Compound & Space group & Case & measured & Theory & V/N [Å3/atom] \\
\hline
Au2SnSb & P4/mmm & - & - & revTPSS & 22.6 \\
Pd3Se4 & C2/m & - & - & MACE-MPA-0 (machine-learned potential) & 20.2 \\
okayamalite (Ca2B2SiO7) & - & - & volume = 10.19 Å³/atom (diffraction) & PBEsol & 10.1 \\
Pb3Hg3S2Se4 & P-3m1 & - & - & OFR2 & 24.8 \\
ordered Hf0.2Zr0.6Ti0.2O2 & R3m & - & - & PBEsol & 10.4 \\
LiHf2Cl6 & P-31m & at 2 GPa & - & PBEsol & 20.0 \\
ordered GaTe0.5Se0.5 & P-6m2 & - & - & HSE06+D3 & 27.8 \\
Kr & R-3m & at 8 GPa & - & r2SCAN+D4 & 28.6 \\